1. cubic Sr2FeOsO6 (space group #225): PBE (remark: doubtful) density of states within about 0.2 eV of the Fermi energy 0.557 states/eV per atom
2. rhombohedral ordered Cd0.6Hg0.4Te (space group #160), -1% biaxial strain in the (100) plane: MACE-MPA-0 (machine-learned potential) energy difference ΔE with respect to the unstrained lattice 1.401 meV atom⁻¹, mean in-plane normal stress in the tension-positive convention -0.614 GPa
3. GeSSe, two-dimensional structure, on the lattice of SnSSe: PBE valence band maximum below the vacuum level 6.25 eV
4. trigonal Se: rev-vdW-DF2 E − E(C2/m) -126.3 meV atom⁻¹
5. hexagonal LaRu3Si2 (space group #191): PET-OMat-S (machine-learned potential) (remark: doubtful: it relaxed to a cell whose proportions differ from the given one's by over 8%) ΔEf -0.63 eV per atom
6. trigonal GeSi2 (space group #164), -3.6% biaxial strain in the (0001) plane, other dimensions held: GFN1-xTB (tight binding) energy difference ΔE with respect to the unstrained lattice 41.31 meV atom⁻¹, mean in-plane normal stress in the tension-positive convention -8.850 GPa
7. wurtzite GaAs (space group #186): LDA Debye temperature (elastic) 340.3 K [measured: GaAs (F-43m): Debye temperature 345 K]
8. IrSbSe (space group Pca21): PET-OMat-S+D3(BJ) (machine-learned potential) atomic volume 19.8 Å^3/atom
9. monoclinic WP2: PBEsol density of states within about 0.2 eV of the Fermi energy 0.274 states/eV per atom
10. monoclinic Co5Ni (space group #10), -0.75% biaxial strain in the (001) plane: PBEsol a-axis lattice constant 4.220 Å, cell length b 2.424 Å, lattice parameter c 6.019 Å, density 9.531 g/cm^3, mean distance to the closest neighbouring atom 2.424 Å, minimum first-shell distance around Co 2.424 Å
11. cubic LaVO3 (space group #221): PBEsol (remark: not the ground state) density 6.970 g/cm^3, mean distance to the closest neighbouring atom 2.080 Å, a-axis lattice constant 3.841 Å, average of the 6 shortest interatomic distances from the V site 1.920 Å [measured: a = 3.91 Å (diffraction)]
12. Cu2InGaS4 (space group I-4): PET-OMAD-S (machine-learned potential) atomic volume 19.5 Å^3/atom